Calculated properties

We ran PET-OMat-S (machine-learned potential) on monoclinic Cs₂BaPb₂Te₄ in No. 12 (+2.4% shear strain between [001] and [010]) and found that its strain energy E_s is 0.396 meV per atom and its shear component of the stress tensor is 0.112 GPa.

When MgZnSSe in Pm (+0.8% biaxial strain in the (001) plane) is calculated with PBEsol, the strain energy E_s is 0.878 meV per atom and the ⟨σ_∥⟩ (tension positive) is 0.857 GPa.

We ran r2SCAN on orthorhombic Sr₄AgCu₃ in No. 25 and found that its D_calc is 4.621 g/cm3, its mean NN distance is 2.895 Å, its lattice constant a is 4.454 Å, its b lattice parameter is 4.505 Å, its cell parameter along the c axis is 11.62 Å and its mean distance between the silver site and the 2 closest atoms is 2.676 Å.

We ran HSE06 on monoclinic Zn₂Ti₂SnO₈ in No. 12 and found that its calculated energy band gap is 4.01 eV.

We ran TPSS on orthorhombic MgSnPSb in No. 24 and found that its m_h* (harmonic average over directions) is 0.170 m_0.

We ran r2SCAN on cubic TiCu₃ in No. 221 and found that its total magnetic moment per atom is 0.42 Bohr magnetons per atom.

When tetragonal Y₄Pt₄GaSn in No. 127 is calculated with PBEsol, the mean density of states in a window of roughly ±0.4 eV centred on E_F is 0.565 states/eV per atom and the ΔE vs. P4/m order is -1.030 meV per atom.

We ran rVV10 on triclinic C₁₄H₄Se₁₂ in No. 2 and found that its average volume per atom is 17.3 Å³/atom.

When hexagonal La₂Pt₈NiPd in No. 191 is calculated with SCAN+rVV10 (remark: doubtful: it includes the strain energy of another functional's geometry), the ΔE vs. P6̄m2 order is -17.67 meV per atom.

When rhombohedral Pb₃CdS₂Se₂ in No. 160 is calculated with HSE06, the formation energy is -0.57 eV atom⁻¹.

We ran vdW-DF-cx on triclinic C₆H₁₂CuN₂O₈ in No. 2 and found that its largest local magnetic moment (spin contribution) is 0.565 μ_B.

When monoclinic C₆F₄S₄ in No. 14 is calculated with r²SCAN+D3(BJ), the m_h* (harmonic average over directions) is 1.927 m_0.

We ran M06-HF on monoclinic TaNO in No. 12 (+2.25% shear strain between [100] and [010]) (remark: doubtful: the k-points may have missed a band edge, or a crossing of bands) and found that its calculated minimum direct band gap is 8.996 eV. As measured, unstrained TaNO (C2/m) has a smallest direct gap of 2.59 eV (powder, optical).

We ran r²SCAN+rVV10 on trigonal HfSn₃S₆Se₂ in No. 156 and found that its average volume per atom is 23.8 Å³/atom.

We ran MACE-MPA-0 (machine-learned potential) on trigonal La₂Cu₂ZnCd in No. 164 and found that its arithmetic mean of the Voigt and Reuss shear moduli is 16.28 GPa, its Young's modulus (Voigt–Reuss–Hill average) is 44.10 GPa, its stiffness matrix element C11 is 85.49 GPa, its stiffness matrix element C12 is 54.58 GPa, its stiffness matrix element C13 is 37.59 GPa and its stiffness matrix element C33 is 51.94 GPa.

We ran PBEsol on rhombohedral Ga₃Al₂P₄As in No. 160 and found that its average volume per atom is 20.7 Å³/atom.